formula, symmetry, system, method, average electron effective mass [m_0], experiment
defect chalcopyrite CdGa2S4, I-4, -, DFT-LDA, 0.20, "electron mass 0.19 m_e (single crystal, in the basal plane, 10 K, analysis of measured exciton spectra)"
MgZnO2, P-4m2, -1% biaxial strain in the (100) plane, SCAN, 0.29, -